Q: What does PBEsol give for the (010) face of TaZr (Cmmm) (11.9 Å film)?
A: The density of states at the Fermi level is 1.540 states/eV per atom.

Task: estimate the PBE+D3(BJ) result for an isolated sheet of SbGaSe₂Te (R3m) (3 layers).
Answer: density of states at the Fermi level 0.134 states/eV per atom

Task: estimate the PBEsol result for CaZrSi2 (Amm2).
Answer: density of states at the Fermi level 0.470 states/eV per atom and mean Fermi velocity 4.147 10⁵ m/s

Task: estimate the rVV10 result for SnNbSeS₃ (Pm).
Answer: density of states at the Fermi level 0.479 states/eV per atom

Q: What does WC give for the (110) surface of Mn2GaAl (Pmmm) (13.0 Å film) (remark: doubtful)?
A: The density of states at the Fermi level is 0.658 states/eV per atom and the spin polarisation near the Fermi level is -46.42 %.

Task: estimate the PBEsol result for an isolated sheet of 1T-TiSSe (P3m1) (5 layers).
Answer: density of states at the Fermi level 0.242 states/eV per atom

Task: estimate the LDA result for an isolated sheet of CuSnO₂ (P4mm) (4 layers).
Answer: density of states at the Fermi level 0.371 states/eV per atom

Q: What does r2SCAN give for the (010) face of CoRh (Amm2) (7.4 Å film)?
A: The density of states at the Fermi level is 0.998 states/eV per atom, the spin polarisation near the Fermi level is -55.39 % and the largest spin moment on one atom is 2.188 μB.

Q: What does PBE give for the (001) face of TaSi₂ (I4/mmm) (8.2 Å film)?
A: The density of states at the Fermi level is 0.392 states/eV per atom.

In experiments on Ni (Fm-3m), the ordered moment is 0.62 μB (for Ni, neutron scattering).
Q: What does r2SCAN give for Ni (Fm3̄m)?
A: The density of states at the Fermi level is 1.183 states/eV per atom, the mean Fermi velocity is 3.720 10⁵ m/s, the spin polarisation near the Fermi level is -76.61 % and the largest spin moment on one atom is 0.783 μB.

Q: What does PBE give for the (100) face of MoTa (Cmmm) (8.1 Å film) (remark: doubtful)?
A: The density of states at the Fermi level is 1.177 states/eV per atom.

Task: estimate the PBEsol+D3(BJ)-ATM result for a sheet of TlGaTeS (R3m) (4 layers).
Answer: density of states at the Fermi level 0.250 states/eV per atom